Task: estimate the PET-OMat-S (machine-learned potential) result for YbSi (Cmcm) (+1% biaxial strain in the (100) plane).
Answer: E_strain 2.325 meV/atom and average in-plane stress (σxx + σyy)/2 (tensile > 0) 1.765 GPa

Task: estimate the rSCAN result for NbW (Cmmm, No. 65).
Answer: density of states N(E) averaged over approximately EF ± 0.2 eV 0.605 states/eV per atom and mean Fermi velocity ⟨vF⟩ 7.710 10⁵ m/s

Q: What does PBE give for CuPt-ordered In0.5Ga0.5Sb (P = 2 GPa) (remark: without LO-TO splitting)?
A: The ω_max(Γ) is 214 1/cm.

Task: estimate the r²SCAN+SOC result for zinc-blende HgSe (F-43m) (-0.75% biaxial strain in the (001) plane).
Answer: E_strain 0.362 meV/atom and average in-plane stress (σxx + σyy)/2 (tensile > 0) -0.275 GPa

Task: estimate the SCAN result for Ni3Fe (P-6m2) (remark: doubtful: it includes the strain energy of another functional's geometry).
Answer: E_form -0.02 eV atom⁻¹

Q: What does PBEsol give for SrAl2B2O7 (R32, No. 155) (remark: doubtful)?
A: The hole effective mass mh* harmonically averaged over directions is 4.637 mₑ.

Task: estimate the PBEsol result for Ga3PAsSb (P3m1, No. 156).
Answer: atomic volume 23.6 A^3/atom

Q: What does r2SCAN give for Sc5Al2As7 (C2/m, No. 12)?
A: The ρ_calc is 4.753 g cm⁻³, the average nearest-neighbor distance is 2.656 Å, the a is 12.18 Å, the cell length b is 5.439 Å, the lattice constant c is 8.542 Å and the interaxial angle β in the conventional cell is 97.52 deg.

Q: What does PBE+D3 give for a free-standing 2D crystal of In4Ga2Se5S (biaxially strained in plane by -1.5%) (remark: doubtful)?
A: The electron affinity χ is 3.78 eV.

Q: What does r2SCAN give for NaBr (Cmcm)?
A: The electron band mass is 0.35 mₑ.

Q: What does PBE give for GePSe3 (P2_1/c, No. 14)?
A: The electron band mass is 0.74 mₑ.

Q: What does PBEsol give for Fe4Co4CN (P4/mmm, No. 123) (remark: doubtful)?
A: The highest spin magnetic moment among all atomic sites is 1.985 Bohr magnetons.

Task: estimate the r2SCAN result for Ag3Zn3InSn (Pm).
Answer: density of states N(E) averaged over approximately EF ± 0.2 eV 0.311 states/eV per atom

Experiment gives SiO2 (P3121) a volume of 12.62 Å³/atom (diffraction).
Q: What does LDA give for silicon(IV) oxide (SiO2) (I4_1/amd, No. 141)?
A: The atomic volume is 8.6 A^3/atom.

Q: What does MACE-MPA-0 (machine-learned potential) give for Li4TiCO6 (C2, No. 5)?
A: The atomic volume is 10.4 A^3/atom.

Task: estimate the r2SCAN result for C15 Be2Ta (P = 3 GPa).
Answer: density of states N(E) averaged over approximately EF ± 0.2 eV 0.524 states/eV per atom

Q: What does HSE06@PBE give for a sheet of Ga4SSe2Te3?
A: The calculated E_gap is 0.77 eV.

When SnTe (Fm-3m) is measured, a = 6.327 Å (β, cubic) and the density is 6.43 g/cm³ (NaCl type).
Q: What does PBEsol give for beta-tin monotelluride?
A: The a is 6.290 Å, the ρ_calc is 6.575 g cm⁻³, the average nearest-neighbor distance is 3.145 Å, the distance from tin to the closest atom in its first coordination shell is 3.145 Å and the longest Sn–neighbour distance in the first coordination sphere is 3.145 Å.

Task: estimate the PBE result for Heusler TiRu2Al (Fm-3m, No. 225).
Answer: ρ_calc 8.158 g cm⁻³, average nearest-neighbor distance 2.636 Å, a 6.087 Å and average of the 8 shortest interatomic distances from the Ti site 2.636 Å

Task: estimate the PBE result for ordered GaSb0.75P0.25 (P-43m, No. 215).
Answer: density of states N(E) averaged over approximately EF ± 0.2 eV 0.020 states/eV per atom

Task: estimate the PBEsol result for ThNi2Ge2 (I4/mmm).
Answer: atomic volume 16.4 A^3/atom

Q: What does PBE give for HfMoN2 (P-3m1, No. 164)?
A: The mean Fermi velocity ⟨vF⟩ is 3.783 10⁵ m/s.

Task: estimate the PBE0@PBE result for a free-standing 2D crystal of SnSb2Te4 (in-plane uniaxial ε = +1.5%, ⊥ shortest lattice translation).
Answer: calculated E_gap 1.28 eV

Task: estimate the MACE-MPA-0 (machine-learned potential) result for ordered Sc0.5In0.5N (P4/mmm, No. 123) (sheared by +1.12% between the [100] and [001] axes) (remark: without LO-TO splitting).
Answer: ω_max(Γ) 466 1/cm